Computed values

Task: estimate the GGA-PBEsol result for Fe3Ni2 (space group C2/m).
Answer: electronic density of states near the Fermi level (within about 0.2 eV) 1.136 states/eV per atom and maximum spin magnetic moment on a single atom 2.506 Bohr magnetons
Experimentally, Fe0.6Ni0.4 (alloy, Fm-3m) has an ordered moment of 2.44 μB (polycrystal, for Fe, 298 K, disordered, neutron scattering).

Q: What does WC give for C54 TiGe2 (space group Fddd)?
A: The electronic density of states near the Fermi level (within about 0.2 eV) is 0.373 states/eV per atom.

Q: What does WC give for InGaAlAs3 (space group Imm2)?
A: The electron effective mass is 0.04 mₑ.

Task: estimate the PBEsol+D3(BJ) result for a (11-20)-oriented surface of InGaPAs (space group R3m, #160) (t$_{film}$ = 8.3 Å).
Answer: E$_{vac}$ − E$_{VBM}$ 5.06 eV

Q: What does PBE+D3(BJ) give for a two-dimensional crystal of HfZrO$_{4}$ (space group C2/m, #12) (2 ML)?
A: The CBM depth below vacuum is 3.45 eV.

Task: estimate the GGA-PBEsol result for a (111)-oriented surface of fcc La (t$_{film}$ = 11.8 Å).
Answer: work function 3.32 eV
As measured, La (A3 (hexagonal), P63/mmc) has a work function of 3.3 eV (thermionic emission).

Task: estimate the GGA-PBE result for a two-dimensional crystal of BiSbSe$_{2}$Te (space group R3m, #160) (3 ML).
Answer: calculated E$_{g}$ 0.49 eV
In experiments on bulk BiSbSe2Te (tetradymite solid solution, R-3m), the band gap is 0.3 eV (77 K, scanning tunneling spectroscopy).

Q: What does GGA-PBEsol give for TaW (space group C2/m, #12)?
A: The formation energy per atom is -0.08 eV per atom.